Simulation summary

r2SCAN+rVV10 predicts that PtMo3Te8 (space group Pmm2) (remark: doubtful: it includes the strain energy of another functional's geometry) has a ΔH$_{f}$ of -0.18 eV/atom.

r2SCAN+D3(BJ) gives SbGaSe$_{2}$Te (space group #12) a ΔH$_{f}$ of -0.26 eV/atom.

MACE-MPA-0 (machine-learned potential) predicts that 2H delafossite silver aluminium oxide has a ΔH$_{f}$ of -2.09 eV/atom.

PBE gives W$_{3}$Ge$_{2}$Si$_{4}$ (space group #12) a ΔH$_{f}$ of -0.19 eV/atom.

PBE gives Sc2In2AlGa3O12 (space group R3) a ΔH$_{f}$ of -2.27 eV/atom.

LDA gives ordered CdS$_{0.2}$Te$_{0.8}$ (space group #160) a ΔH$_{f}$ of -0.38 eV/atom.

PBEsol predicts that ordered Ge$_{1.5}$Si$_{1.5}$N$_{4}$ (space group #9) (remark: doubtful) has a ΔH$_{f}$ of -0.73 eV/atom.

PBE+D3(BJ) predicts that Sn$_{7}$ZnO$_{8}$ (space group #25) has a ΔH$_{f}$ of -1.27 eV/atom.

PBE predicts that A15 triniobium germanide (space group #223) has a ΔH$_{f}$ of -0.29 eV/atom.

WC predicts that Mg$_{2}$Cd$_{2}$HgTe$_{2}$Se$_{3}$ (space group #1) (remark: doubtful: it includes the strain energy of another functional's geometry) has a ΔH$_{f}$ of -0.62 eV/atom.

PBE predicts that IrRhPt$_{2}$O$_{8}$ (space group #47) has a ΔH$_{f}$ of -0.64 eV/atom.

MACE-MPA-0 (machine-learned potential) predicts that AlB2-type lutetium diboride has a ΔH$_{f}$ of -0.71 eV/atom.

LDA predicts that Hf$_{2}$ZrS$_{4}$TeSe (space group #8) has a ΔH$_{f}$ of -1.48 eV/atom.

PBE predicts that MgCdIn$_{4}$O$_{8}$ (space group #216) has a ΔH$_{f}$ of -1.66 eV/atom.

r²SCAN gives titanium disulphide (space group #29) a ΔH$_{f}$ of -1.32 eV/atom. Measurements on TiS2 (P-3m1) find a formation enthalpy of -407 kJ/mol (powder, thermochemical tables of Kubaschewski et al.).

vdW-DF predicts that InGaPSb (space group #8) (remark: doubtful: it includes the strain energy of another functional's geometry) has a ΔH$_{f}$ of -0.10 eV/atom.

SevenNet-0 (machine-learned potential) gives AlAsN$_{2}$O (space group #9) a ΔH$_{f}$ of -0.88 eV/atom.

PBE+D3(BJ) gives FeNbSe$_{4}$ (space group #8) a ΔH$_{f}$ of -0.57 eV/atom.

PBE gives FeNi3O4 (space group Pm-3m) (remark: not the ground state; doubtful) a ΔH$_{f}$ of -0.61 eV/atom.

SevenNet-0 (machine-learned potential) predicts that LiCuO$_{2}$ (space group #12) has a ΔH$_{f}$ of -1.12 eV/atom.

r²SCAN predicts that HfGe$_{2}$SiO$_{8}$ (space group #6) has a ΔH$_{f}$ of -2.47 eV/atom.

PBE+D3(BJ) gives HfSnS$_{4}$ (space group #12) a ΔH$_{f}$ of -1.05 eV/atom.

MACE-MPA-0 (machine-learned potential) gives NbWMo (space group Fmm2) a ΔH$_{f}$ of -0.07 eV/atom.

rSCAN predicts that a two-dimensional (2D) nanosheet of ordered MoSe$_{1.5}$S$_{0.5}$ (remark: doubtful: it includes the strain energy of another functional's geometry) has a ΔH$_{f}$ of -0.79 eV/atom.

revPBE gives Pd$_{2}$GaSb (space group #31) (remark: doubtful: it includes the strain energy of another functional's geometry) a ΔH$_{f}$ of -0.40 eV/atom.

WC predicts that Al3Ga3As2P4 (space group Cm) has a ΔH$_{f}$ of -0.46 eV/atom.

MACE-MPA-0 (machine-learned potential) gives SnGe (space group R-3m) a ΔH$_{f}$ of 0.04 eV/atom.

LDA predicts that Hf$_{3}$CN$_{2}$ (space group #71) (remark: doubtful: it includes the strain energy of another functional's geometry) has a ΔH$_{f}$ of -2.04 eV/atom.

PBE gives thiospinel CuTi2S4 (space group Fd-3m) a ΔH$_{f}$ of -1.18 eV/atom.

SevenNet-l3i5 (machine-learned potential) gives GaAlO$_{3}$ (space group #8) a ΔH$_{f}$ of -2.42 eV/atom.

LDA gives CaBe2Ge2 (space group P4/nmm) (remark: doubtful: it includes the strain energy of another functional's geometry) a ΔH$_{f}$ of -0.33 eV/atom.

MACE-MPA-0 (machine-learned potential) predicts that BiSbP$_{2}$O$_{10}$ (space group #2) has a ΔH$_{f}$ of -1.79 eV/atom.